Computed values

Mn2FePtNi8 (space group Cm) (+0.8% biaxial strain in the (100) plane) was studied in r²SCAN, where its volume per atom equals 12 A^3/atom. HfO2 (space group Pbcn) (+0.75% uniaxial strain along [001]) was studied in DD-RSH-CAM, where its computed minimum direct energy gap equals 7.537 eV. Measurements on unstrained HfO2 (phase not stated) find a smallest direct gap of 5.9 eV. Within WC, SrCaPt4Sb4 (space group P4mm) (+1.5% biaxial strain in the (001) plane) (remark: doubtful) is found to have a density of states N(E) averaged over approximately EF ± 0.2 eV of 0.504 states/eV per atom. Within r²SCAN, monoclinic gallium(III) oxide is found to have a volume per atom of 11 A^3/atom. When it is measured, the volume is 10.44 Å³/atom (273 K, diffraction).